First-principles data

GaO<sub>4</sub>Rb<sub>2</sub>Sc (space group P2/m) / r2SCAN+D3(BJ) / CBM effective mass 0.37 m₀
ordered CaSe<sub>0.5</sub>Te<sub>0.5</sub> (space group P4/mmm) / DFT-LDA / enthalpy of formation -1.95 eV atom⁻¹
MoSi2-type Zr2Pd (space group I4/mmm) / PET-OMAD-S (machine-learned potential) / c<sub>44</sub> 67.41 GPa / Hill-averaged Poisson ratio 0.352 / longitudinal wave velocity of the polycrystalline aggregate 4.613 km/s / shear sound speed (polycrystalline) 2.203 km/s / Debye temperature Θ<sub>D</sub> from the average sound velocity 274.6 K
Ta<sub>3</sub>Tl (space group P4/mmm) / DFT-LDA (remark: without LO-TO splitting) / ω<sub>max</sub>(Γ) 186 cm⁻¹
LaNiSi<sub>2</sub> (space group R3m) / r2SCAN meta-GGA / enthalpy of formation -0.69 eV atom⁻¹
HgIn4P4Se (space group R3m) / PET-OMat-S (machine-learned potential) / cell volume per atom 27.2 A^3/atom
A15 V3Pt (space group Pm-3n), +0.8% biaxial strain in the (001) plane / DFT-LDA / density of states N(E) averaged over approximately E<sub>F</sub> ± 0.2 eV 1.410 states/eV per atom / E<sub>strained</sub> − E<sub>unstrained</sub> 2.498 meV atom⁻¹ / half-trace of the in-plane stress tensor (compression negative) 3.803 GPa
Ta<sub>2</sub>TiW<sub>3</sub> (space group Cmm2) / GGA-PBEsol (remark: without LO-TO splitting) / ω<sub>max</sub>(Γ) 221 cm⁻¹
α-quartz GeO2 (space group P3121), -1.6% uniaxial strain along [1-100] / MACE-MPA-0+D3(BJ) (machine-learned potential) / cell volume per atom 13.7 A^3/atom [experiment: unstrained GeO2 (P3221): volume = 13.53 Å³/atom (diffraction)]
AsBi<sub>3</sub>Ga<sub>3</sub>In (space group Amm2) / MACE-MPA-0 (machine-learned potential) (remark: without LO-TO splitting) / ω<sub>max</sub>(Γ) 202 cm⁻¹
C<sub>4</sub>HfTa<sub>2</sub>W (space group Pmm2) / r2SCAN meta-GGA / density 14.32 g/cc / mean nearest-neighbour (NN) spacing 2.218 Å / a-axis lattice constant 3.162 Å / unit-cell parameter b 4.476 Å / cell length c 6.327 Å / average nearest-neighbor distance at the 6-coordinate W site 2.237 Å
ordered Ga<sub>0.5</sub>Al<sub>0.5</sub>Sb<sub>0.75</sub>As<sub>0.25</sub> (space group Pmm2) / HSE06 hybrid DFT (remark: doubtful: it includes the strain energy of another functional's geometry) / enthalpy of formation -0.31 eV atom⁻¹
CsInSe<sub>2</sub> (space group I-4m2), on the lattice of CsInTe2 / GGA-PBEsol (remark: without LO-TO splitting) / ω<sub>max</sub>(Γ) 185 cm⁻¹
FH<sub>2</sub>K<sub>3</sub> (space group P-3m1) / PBEsol+D3(BJ) / direction-averaged optical dielectric constant 2.536 / long-wavelength index of refraction (isotropic average) 1.592 / optical birefringence (extraordinary minus ordinary) -0.017
AlCo<sub>3</sub>Ni<sub>2</sub> (space group P3m1) / HISS / calculated bandgap energy 0.00 eV
BiI<sub>2</sub>LaO<sub>2</sub> (space group P4mm) / GGA-PBEsol / c<sub>13</sub> 10.92 GPa / c<sub>33</sub> 16.83 GPa / c<sub>44</sub> 9.20 GPa / Hill-averaged Poisson ratio 0.223 / longitudinal wave velocity of the polycrystalline aggregate 2.656 km/s / shear sound speed (polycrystalline) 1.586 km/s